Calculated properties

r2SCAN+SOC gives Pd5Al (space group Cmmm, no. 65) (remark: doubtful: it includes the strain energy of another functional's geometry) a formation enthalpy of -0.4 eV/atom. PBEsol gives VFe6Ir (space group P4/mmm, no. 123) (remark: doubtful) an electronic DOS in a window of about ±0.2 eV centered on the Fermi energy of 0.854 states/eV per atom, a spin polarisation of the electronic states near the Fermi level of -15.14 %, a max. atomic spin moment ms of 2.520 μ_B, a magneto-crystalline anisotropy energy per atom (positive values indicate an easy axis) of 0.023 meV atom⁻¹, a magnetocrystalline anisotropy constant K (K > 0 for an easy axis) of 0.317 MJ/m³ and an atomic orbital magnetic moment (most magnetic element) of 0.067 μ_B. HSE03 predicts that Y4SnAsS2 (space group P2/m, no. 10) has an electronic DOS in a window of about ±0.2 eV centered on the Fermi energy of 0.291 states/eV per atom. HSE06 predicts that 8H-zinc(II) sulfide has a V/N of 20 Å³/atom. Experiment gives it a volume of 19.71 Å³/atom (8-layer polytype, diffraction).